With PBEsol, we obtain for Mn3Ru3In2C2 (P4mm) (+3.6% shear strain between [001] and [110]) a mean nearest-neighbour distance of 2.128 angstrom, a shortest Ru–neighbor distance in the first coordination shell of 1.977 angstrom and a longest Ru bond length in the first coordination shell of 2.086 angstrom. In experiments on InTe (Fm-3m), the volume is 29.22 Å³/atom (diffraction). With PBE+D3(BJ), we obtain for indium monotelluride (P6_3/mmc, hexagonal) a V/N of 30 Å³/atom. With PBE+D3(BJ), we obtain for W2S3Te (Imm2) (+2.4% biaxial strain in the (010) plane, other dimensions held) a mean nearest-neighbour distance of 2.474 angstrom, a shortest W–neighbor distance in the first coordination shell of 2.406 angstrom and a longest W bond length in the first coordination shell of 2.728 angstrom. Calculations on S4Se3Zn7 (R3m, rhombohedral) ((0001) plane strained biaxially by +1.6%, remaining dimensions unchanged) with Stillinger-Weber (force field) yield a strain energy per atom of 6.176 meV per atom and an average in-plane stress (σxx + σyy)/2 (tensile > 0) of 2.830 GPa. With optB88-vdW, we obtain for rhombohedral Ba2BiO6Ta (+2% uniaxial deformation along [0001], cell otherwise fixed) a conduction-band effective mass of 0.47 m₀. With LDA, we obtain for Cu3LiO2 (R-3m, rhombohedral) a bulk modulus B of 116 GPa. With vdW-DF-C09, we obtain for AsIInSc (P-6m2, hexagonal) (1 GPa) a V/N of 30 Å³/atom. With MACE-MPA-0 (machine-learned potential), we obtain for Co3Ni (P2/m, monoclinic) (under uniaxial strain of +1.5% in the [001] direction) a V/N of 11 Å³/atom. With PBE, we obtain for gamma-bismuth pyrostannate (+2% uniaxial deformation along [001], cell otherwise fixed) a mean nearest-neighbour distance of 2.170 angstrom, a shortest Bi–neighbor distance in the first coordination shell of 2.343 angstrom and a longest Bi bond length in the first coordination shell of 2.650 angstrom. With WC, we obtain for TaW (Cmmm, orthorhombic) a N(EF) of 0.726 states/eV per atom and an average Fermi velocity of 6.569 10⁵ m/s. With PBE+D3(BJ), we obtain for VCl3 (R-3) (at 6 GPa) a ΔV/V0 of -15.32 %. With PW91, we obtain for GeN2Zr (P4/mmm, tetragonal) an electronic density of states near the Fermi level (within about 0.2 eV) of 0.389 states/eV per atom and an average Fermi velocity of 6.910 10⁵ m/s.